filled beta-manganese Mo3Co2N: theory against experiment

Lattice constant a. Calculations give 6.637 Å with r2SCAN. In the lab it is 6.665 Å (diffraction).

Volume. Calculations give 12.18 Å³/atom with r2SCAN. Measurements give 12.34 Å³/atom (diffraction).